DFT results

According to PET-MAD-S 1.6 (machine-learned potential), Mg2SnHg3Se3Te3 [Cm] (on the lattice of Mg2ZnHg3Se3Te3) (remark: without LO-TO splitting) has a top zone-centre optical mode of 310 cm⁻¹.

At the r2SCAN level, monoclinic calcium scandate [P2_1/m] shows a formation energy per atom of -3.63 eV/atom.

At the r2SCAN+SOC level, Cu2ZnAl2Se5 [Cm] shows an electron band mass of 0.15 m₀.

According to MACE-MPA-0 (machine-learned potential), PdAuSn4 [P4/mmm] has a formation energy per atom of -0.27 eV/atom.

At the PBEsol level, orthorhombic In4AlP3Sb2 [Imm2] (remark: without LO-TO splitting) shows a top zone-centre optical mode of 356 cm⁻¹.

At the r2SCAN level, Ru5Ni [P-6m2] (at 10 GPa) shows a (V − V_0)/V_0 of -2.937 %.

At the HISS level, orthorhombic Ga2NSb [Pmc2_1] (under uniaxial strain of -2.4% in the [100] direction) shows a computed band-gap energy of 0.00 eV.

At the PBEsol level, hexagonal ZrW2AlC2 [P6_3/mmc] shows a formation energy per atom of -0.39 eV/atom.

According to PBEsol, SrSiO3 [Pm-3m] (-1.5% uniaxial strain along [110]) has an average volume per atom of 9.7 Å3/atom. Experiment gives unstrained SrSiO3 (C2/c) a volume of 14.92 Å³/atom (293 K, diffraction).

At the PET-OMat-S (machine-learned potential) level, tetragonal NbMoAg2Al4 [P-4m2] shows a lowest zone-center optical phonon frequency (negative if imaginary) of 78.89 cm⁻¹.

According to PBEsol, rhombohedral Zr3CN [R32] has an electrical resistivity at 300 K of 86.5 μΩ cm.

According to BEEF-vdW, cubic AuNiIn [F-43m] has a D(E) averaged from about 0.2 eV below to about 0.2 eV above E_F of 0.715 states/eV per atom, an average electron speed at the Fermi level of 5.907 10⁵ m/s, an elastic stiffness c11 of 68.26 GPa, an elastic stiffness c12 of 86.66 GPa and an elastic stiffness c44 of -18.60 GPa.

According to HSE06+D3, TeSe2 [C2] (+0.8% uniaxial strain along [010]) has a maximum first-shell bond length around selenium of 2.560 Å.

According to LDA, hexagonal Ca3Mg [P-6m2] has an average volume per atom of 34.4 Å3/atom.

At the PBEsol level, monoclinic GaAlSSe2 [Cc] (-4.5% (001) biaxial strain) shows an average volume per atom of 21.7 Å3/atom.

At the LDA level, tetragonal CsRbBr2F2 [I4mm] (at p = 2 GPa) shows an average volume per atom of 24.9 Å3/atom.